r²SCAN gives antifluorite dimagnesium germanide an average volume per atom of 21 Å³/atom.
GGA-PBEsol predicts that HfNbZr2Ti2N6 in Amm2, no. 38 has an average volume per atom of 11 Å³/atom.
PET-OMat-S (machine-learned potential) predicts that ordered Zn0.875Cd0.125S0.25Se0.25Te0.5 in Pm, no. 6 has an average volume per atom of 26 Å³/atom.
SevenNet-0 (machine-learned potential) gives GeO2 (germanium oxide) in I41/amd, no. 141 an average volume per atom of 21 Å³/atom. Experimentally, GeO2 (P42/mnm) has a volume of 9.21 Å³/atom (diffraction).
GGA-PBE predicts that GaAlO3 in R32 has an average volume per atom of 9 Å³/atom.
SevenNet-0 (machine-learned potential) gives ordered Hf0.5Ti0.5WO4 in P2/m, no. 10 (remark: doubtful: it relaxed to a cell whose proportions differ from the given one's by over 8%) an average volume per atom of 12 Å³/atom.
rigid-ion Morse (force field) gives Sc2TiSiO7 in Cm, no. 8 an average volume per atom of 12 Å³/atom.
LDA gives rutile TiO2 in P42/mnm an average volume per atom of 10 Å³/atom. Experimentally, it has a volume of 10.41 Å³/atom (diffraction).